Q: What does PBEsol give for PbCrS2 (P4/nmm)?
A: The V/N is 21.2 A^3/atom.

Q: What does TPSS give for infinite-layer CaFeO2 (P4/mmm, #123)?
A: The V/N is 11.7 A^3/atom.
In experiments on CaFeO2 (P4/mmm), the volume is 12.69 Å³/atom (diffraction).

Task: estimate the HLE17 result for LiLa2AgO2S2 (P-4m2, #115).
Answer: direction-averaged hole mass mh (harmonic mean) 0.777 m_0

Q: What does PET-OMAD-S+D3(BJ) (machine-learned potential) give for As2S2Se (R3m, #160)?
A: The bulk elastic modulus is 53 GPa.